Simulation summary

## Sr2CrNbO6 (C2/m), neutral O interstitial, 30-atom cell
hybrid DFT (HSE06) results
remark: not the ground state
calculated largest eigenvalue gap in the neighborhood of the Fermi level: 3.215 eV
calculated occupied-unoccupied gap: 3.215 eV
total magnetization of the cell: 9 μ_B
maximum local spin moment: 2.538 μ_B
measured: undoped Sr2CrNbO6 (Fm-3m): band gap = 2.36 eV (diffuse reflectance)